## trigonal InGa2N2As in P3m1, #156
DFT-PBEsol results
calculated band-gap energy: 0.00 eV

## rhombohedral AlB4N3P2 in R3m, #160, -3% (0001) biaxial strain, out-of-plane dimension fixed
TASK results
calculated band-gap energy: 0.15 eV

## tetragonal CdCs2Cl2Br2 in I4/mmm, #139
DFT (LDA) results
calculated band-gap energy: 2.78 eV

## monoclinic ordered Ga0.5Al0.5As in Cm, #8
DFT-PBEsol results
calculated band-gap energy: 0.94 eV

## tetragonal hydrogen in I4/mmm, #139
r²SCAN+D3(BJ) results
calculated band-gap energy: 9.98 eV
experiment: H2 (P63/mmc): band gap 14.5 eV (vacuum-ultraviolet absorption)

## Li6PO5Br in F-43m
WC results
calculated band-gap energy: 5.30 eV

## Hf2TaNbC4 in I4/mmm
PBEsol+DMFT results
calculated band-gap energy: 0.00 eV

## Ti2TaGe3 in P2/m
hybrid DFT (HSE06) results
calculated band-gap energy: 0.00 eV